Calculated properties

Hf3Si3N8 [#174] | WC | calculated smallest direct gap: 2.258 eV
brookite (TiO2), +2.4% isotropic strain within the (001) plane | MACE-MPA-0 (machine-learned potential) | volume per atom: 11.3 A^3/atom [expt.: unstrained TiO2 (Pbca): volume = 10.72 Å³/atom (diffraction)]
NaBiO2 [#166], +3% isotropic strain within the (10-10) plane | DFT-PBE | strain perpendicular to the (10-10) plane: -1.714 %
Bi2Se2Te, 2D form | DFT-PBE | E_vac − E_CBM: 4.87 eV